{"compound": "potassium triniobate", "space_group": "#63", "system": "geometry optimized with r2SCAN", "method": "HSE06 hybrid DFT", "calculated band-gap energy [eV]": 4.13, "observed": "optical gap = 3.7 eV (at an unstated temperature, on a powder)"}